Simulation summary

Compound, Symmetry, Theory, Calculated band gap [eV], experiment
CaCuSF, P4/nmm, DFT-r2SCAN, 2.09, -
MgO4H2, P-1, DFT-HSE06, 4.69, -
sodium copper aluminum arsenide (Na2CuAlAs2), P-4m2, DFT-HSE06, 0.90, -
cesium sodium lead chloride (CsNa2Pb2Cl7), I4/mmm, DFT-HSE06, 3.16, -
Rb3OBr, Pm-3m, GW (G0W0 from r²SCAN), 2.32, -
SnGe2O6, P42/mnm, DFT-r2SCAN, 2.05, -
CsAlGe3O8, P-1, r²SCAN+rVV10, 4.16, -
KCaRhH6, F-43m, DFT-HSE06, 4.26, -
potassium vanadium oxide (KVO3), Cmcm, DFT-HSE06, 4.64, "KVO3 (Pbcm): band gap = 3.1 eV (powder, 295 K, diffuse reflectance)"
Hg2AsCl2, C2/m, DFT-HSE06, 2.17, -
lithium tin bromide (Li2SnBr6), R-3, DFT-HSE06, 2.96, -
1T'-TaTe2, C2/m, DFT-r2SCAN, 0.00, "band gap = 0 eV (metallic, no gap)"